{"formula": "wurtzite GaP", "xc": "PBEsol on HSE06 bands + spin-orbit coupling", "μ_h in the basal plane at 300 K [cm²/Vs]": 269.9, "300 K hole mobility along the crystallographic c axis [cm²/Vs]": 176.9, "μ_h along the stress axis at 300 K [cm²/Vs]": 269.9, "average μ_h normal to the stress axis at 300 K [cm²/Vs]": 223.4, "expt.": "GaP (F-43m): hole mobility 150 cm²/(V s) (298 K), hole mobility 150 cm²/(V s) (300 K, handbook's upper value for pure samples); GaP (zincblende, F-43m): hole mobility 150 cm²/(V s) (300 K)"}
{"formula": "MgCdS₂", "sg": "#115", "xc": "PBEsol on HSE06 bands + spin-orbit coupling", "μ_h in the basal plane at 300 K [cm²/Vs]": 20.10, "300 K hole mobility along the crystallographic c axis [cm²/Vs]": 17.15, "in-plane averaged hole mobility μ_h (strained plane, T = 300 K) [cm²/Vs]": 20.10, "hole mobility μ_⊥ at 300 K (perpendicular to the strain plane) [cm²/Vs]": 17.15}
{"formula": "ZnMoN2", "sg": "P63/mmc", "xc": "PBEsol on HSE06 bands + spin-orbit coupling", "μ_h in the basal plane at 300 K [cm²/Vs]": 69.09, "300 K hole mobility along the crystallographic c axis [cm²/Vs]": 67.39, "in-plane averaged hole mobility μ_h (strained plane, T = 300 K) [cm²/Vs]": 69.09, "hole mobility μ_⊥ at 300 K (perpendicular to the strain plane) [cm²/Vs]": 67.39}
{"formula": "InO", "sg": "I4/mmm", "xc": "PBEsol on HSE06 bands + spin-orbit coupling", "μ_h in the basal plane at 300 K [cm²/Vs]": 8.329, "300 K hole mobility along the crystallographic c axis [cm²/Vs]": 234.3, "in-plane averaged hole mobility μ_h (strained plane, T = 300 K) [cm²/Vs]": 8.329, "hole mobility μ_⊥ at 300 K (perpendicular to the strain plane) [cm²/Vs]": 234.3}
{"formula": "InAl₃N₄", "sg": "#156", "xc": "PBEsol on HSE06 bands + spin-orbit coupling", "μ_h in the basal plane at 300 K [cm²/Vs]": 37.22, "300 K hole mobility along the crystallographic c axis [cm²/Vs]": 0.015, "in-plane averaged hole mobility μ_h (strained plane, T = 300 K) [cm²/Vs]": 37.22, "hole mobility μ_⊥ at 300 K (perpendicular to the strain plane) [cm²/Vs]": 0.015}
{"formula": "InGaAl₂N₄", "sg": "#166", "xc": "PBEsol on HSE06 bands + spin-orbit coupling", "μ_h in the basal plane at 300 K [cm²/Vs]": 37.01, "300 K hole mobility along the crystallographic c axis [cm²/Vs]": 86.80, "in-plane averaged hole mobility μ_h (strained plane, T = 300 K) [cm²/Vs]": 37.01, "hole mobility μ_⊥ at 300 K (perpendicular to the strain plane) [cm²/Vs]": 86.80}
{"formula": "AlP", "sg": "P42/mnm", "xc": "PBEsol on HSE06 bands + spin-orbit coupling", "μ_h in the basal plane at 300 K [cm²/Vs]": 161.4, "300 K hole mobility along the crystallographic c axis [cm²/Vs]": 66.37, "in-plane averaged hole mobility μ_h (strained plane, T = 300 K) [cm²/Vs]": 113.9, "hole mobility μ_⊥ at 300 K (perpendicular to the strain plane) [cm²/Vs]": 161.4}
{"formula": "Zn₃SSe₂", "sg": "#119", "xc": "PBEsol on HSE06 bands + spin-orbit coupling", "μ_h in the basal plane at 300 K [cm²/Vs]": 72.02, "300 K hole mobility along the crystallographic c axis [cm²/Vs]": 52.94, "in-plane averaged hole mobility μ_h (strained plane, T = 300 K) [cm²/Vs]": 72.02, "hole mobility μ_⊥ at 300 K (perpendicular to the strain plane) [cm²/Vs]": 52.94}
{"formula": "1T-HfS₂", "sg": "#164", "xc": "PBEsol on HSE06 bands + spin-orbit coupling", "μ_h in the basal plane at 300 K [cm²/Vs]": 9.298, "300 K hole mobility along the crystallographic c axis [cm²/Vs]": 47.53, "in-plane averaged hole mobility μ_h (strained plane, T = 300 K) [cm²/Vs]": 9.298, "hole mobility μ_⊥ at 300 K (perpendicular to the strain plane) [cm²/Vs]": 47.53}
{"formula": "In₂AlN₃", "sg": "#156", "xc": "PBEsol on HSE06 bands + spin-orbit coupling", "μ_h in the basal plane at 300 K [cm²/Vs]": 80.04, "300 K hole mobility along the crystallographic c axis [cm²/Vs]": 16.21, "μ_h along the stress axis at 300 K [cm²/Vs]": 16.21, "average μ_h normal to the stress axis at 300 K [cm²/Vs]": 80.04}
{"formula": "Al₂PAs", "sg": "#156", "xc": "PBEsol on HSE06 bands + spin-orbit coupling", "μ_h in the basal plane at 300 K [cm²/Vs]": 327.0, "300 K hole mobility along the crystallographic c axis [cm²/Vs]": 93.58, "μ_h along the stress axis at 300 K [cm²/Vs]": 93.58, "average μ_h normal to the stress axis at 300 K [cm²/Vs]": 327.0}
{"formula": "InPS₄", "sg": "#82", "xc": "PBEsol on HSE06 bands + spin-orbit coupling", "μ_h in the basal plane at 300 K [cm²/Vs]": 18.17, "300 K hole mobility along the crystallographic c axis [cm²/Vs]": 21.99, "μ_h along the stress axis at 300 K [cm²/Vs]": 21.99, "average μ_h normal to the stress axis at 300 K [cm²/Vs]": 18.17}